barium manganese nickel arsenide (BaMnNiAs₂) in I4̄m2, no. 119 was studied in HSE06, where its calculated gap of one spin equals 1.21 eV. Na2YAcS4 in P2/m was studied in r²SCAN+rVV10, where its formation energy equals -2.10 eV/atom. lithium vanadium oxide (LiV₃O₈) in P2₁/m, no. 11 was studied in r2SCAN, where its mean electron effective mass equals 2.60 m_e. manganese tin selenide (MnSn₃Se₄) in Cmmm, no. 65 was studied in r²SCAN+rVV10 (remark: metallic, and in good metals electrons carry most of the heat), where its bulk over shear modulus equals 1.98, its longitudinal sound speed equals 4.06 km/s, its transverse sound speed equals 2.23 km/s, its mean sound speed equals 2.48 km/s, its Debye temperature equals 253 K and its minimum lattice thermal conductivity equals 0.55 W/(m K). Within r2SCAN, BaAs₂O₆ in P3̄1m, no. 162 is found to have a shear modulus of 58.7 GPa, a Young's modulus of 151 GPa, a Poisson ratio of 0.29, a density of 5.22 g/cm³, a hydrostatic bulk modulus of 115 GPa and a universal anisotropy index of 1.4. Within r2SCAN, Ti6GeSb2 in P-62m is found to have a reflectance (450 nm) of 43 %, a reflectance (550 nm) of 44 %, a reflectance (633 nm) of 55 % and a reflectance (650 nm) of 57 %. Co2As in Fm-3m was studied in r2SCAN, where its volume equals 12.6 Å³/atom. Experiment gives Co2As (P-62m) a volume of 12.40 Å³/atom (diffraction). Within r2SCAN, NiCuSn4 in P4/mmm (remark: metallic, and in good metals electrons carry most of the heat) is found to have an electronic thermal conductivity by Wiedemann Franz at 300 K of 66 W/(m K), a bulk over shear modulus of 3.44, a longitudinal sound speed of 3.82 km/s, a transverse sound speed of 1.75 km/s, a mean sound speed of 1.97 km/s, a Debye temperature of 212 K and a minimum lattice thermal conductivity of 0.53 W/(m K).